Calculated properties

With vdW-DF-cx, we obtain for 2H-MoTe2 in P63/mmc, no. 194 (shear strain of +2.4% between the [11-20] and [0001] directions) (remark: without LO-TO splitting) a top zone-centre optical mode of 293 cm^-1. Experiment gives unstrained MoTe2 (P63/mmc) a highest zone-centre phonon of 290 cm⁻¹ (micro-Raman).
Calculations on Sc2Ni3Rh3B4 in Cmmm, no. 65 with r²SCAN-L yield a DOS within ~0.4 eV of E_F of 0.423 states/eV per atom.
Calculations on La2Ag2Al in Immm with BEEF-vdW yield a DOS within ~0.2 eV of E_F of 1.007 states/eV per atom.
Calculations on Ta3TiW2C3 in P3m1, no. 156 with r²SCAN+rVV10 yield a DOS within ~0.2 eV of E_F of 0.430 states/eV per atom.